r2SCAN+rVV10 predicts that orthorhombic NaGaO2 (Pnma, #62) has a calculated band gap of 3.26 eV.

r2SCAN meta-GGA gives the monoclinic AcRhSi3(010) surface (C2/m, #12) a surface energy of 1.08 J/m².

LDA against the same mixture relaxed again gives hexagonal CrAl3C3 (P6_3/mmc, #194) (compare: mixture) an energy in LDA above the mixture of its competing phases of 90 meV per atom.

r2SCAN meta-GGA predicts that tetragonal Ca2SnTe3 (I4/mmm, #139) has a formation energy of -1.36 eV per atom.

r2SCAN meta-GGA gives Nb2MoO8 (P1) a net magnetic moment of 0.00 μB per atom.

r2SCAN meta-GGA gives the hexagonal NaY2S3(0001) surface (P6_3/mmc, #194) a work function of 1.64 eV.

HSE06 hybrid DFT predicts that orthorhombic BaAcAgTe3 (Pnma, #62) has a calculated band gap of 1.80 eV.

r2SCAN+rVV10 gives HgAu7TcSb7F48 (P-1) a density of 6.03 g/cm³, an energy above competing phases of 71 meV/atom and a cohesive energy of 3.49 eV/atom.

r2SCAN meta-GGA predicts that the cubic ZrFeSb(331) surface (F-43m, #216) has a surface energy of 1.49 J/m².

DFT (PBEsol) predicts that the cubic MgAuIn(111) surface (F-43m, #216) has a surface energy of 0.78 J/m².

HSEsol gives T2-MgAl2C2 a volume of 11.2 Å³ per atom. Measurements on it find a volume of 11.49 Å³/atom (298 K, diffraction).

r2SCAN meta-GGA gives the monoclinic Ag2Nb7O19(001) surface (C2, #5) (remark: may be polar) a surface energy of 0.87 J/m².

r2SCAN meta-GGA predicts that Ga4Sb2O9 (Pbam) has a formation energy of -1.86 eV per atom.

r2SCAN+U predicts that monoclinic Al12Mo12O35N (Cm, #8) has a volume of 12.0 Å³ per atom.

r2SCAN+rVV10 gives trigonal Ba3P6O6N8 (P-3, #147) a formation energy of -1.86 eV per atom.

r2SCAN meta-GGA gives rhombohedral Al5GeP4 (R3m, #160) a shear modulus of 37 GPa and a Young's modulus of 96 GPa.

r2SCAN meta-GGA gives the (001) surface of PdSn (Pnma) a work function of 4.27 eV.

r2SCAN meta-GGA gives tetragonal V3CrRe5Al (I4/mmm, #139) a volume of 13.7 Å³ per atom.

r2SCAN meta-GGA predicts that cubic Hf3ZrC3N (Pm-3m, #221) has a density of 11.32 g/cm³, an energy above competing phases of 14 meV/atom, a cohesive energy of 7.87 eV/atom and a states at Fermi level of 0.17 per eV per atom.

DD-r2SCANH with spin-orbit coupling predicts that LiZnBeAlS4 (Pc) has an excess of the least direct gap over the band gap by DD-r2SCANH of 0.00 eV.

r2SCAN+rVV10 gives tetragonal Cd2TeS (P-4m2, #115) a bulk modulus of 51 GPa.

the study of a defect (r2SCAN, against HSE06's band edges) gives an O vacancy (VO) in triclinic Ca3(PO4)2 (P-1, #2) a defect's formation energy in mid-gap, under the growth that favours it of 1.12 eV.

r2SCAN meta-GGA gives orthorhombic Fr2Pd3Se4 (Fmmm, #69) a bulk modulus of 20 GPa.

r2SCAN+rVV10 predicts that monoclinic LiTl2In3F12 (P2_1/c, #14) has a volume of 15.2 Å³ per atom.

DFT (PBEsol) gives the hexagonal Mo2GaN(20-21) surface (P6_3/mmc, #194) (remark: perhaps lowered by a distortion) a surface energy of 1.58 J/m².

HSE06 hybrid DFT predicts that BeSiB2N4 (I-4) has a calculated least direct gap of 4.81 eV, a density of 3.43 g/cm³ and an energy above competing phases of 126 meV/atom.

r2SCAN meta-GGA gives tetragonal Sc2As (P4/nmm, #129) a density of 4.59 g/cm³, an energy above competing phases of 2 meV/atom, a cohesive energy of 4.75 eV/atom and a states at Fermi level of 0.59 per eV per atom.

PET-MAD gives the tetragonal BaTaN2(001) surface (P4/nmm, #129) an adsorption energy of whole NH3 by a learned potential, which relaxed the structures of -0.70 eV.

HSE06 hybrid DFT predicts that cubic WO3 (Fd-3m, #227) has a calculated band gap of 3.90 eV. When WO3 (P21/c) is measured, the band gap is 2.6 eV (bulk).

r2SCAN+rVV10 gives orthorhombic Cs2MnSe2 (Ibam, #72) a density of 4.47 g/cm³, an energy above competing phases of -35 meV/atom and a cohesive energy of 3.40 eV/atom.

rev-vdW-DF2 gives triclinic Co2ZnGa4Ge (P-1, #2) a net magnetic moment of 0.00 μB per atom.

r2SCAN meta-GGA gives orthorhombic In2VO4(PO4) (Amm2, #38) a shear modulus of 49 GPa and a Young's modulus of 125 GPa.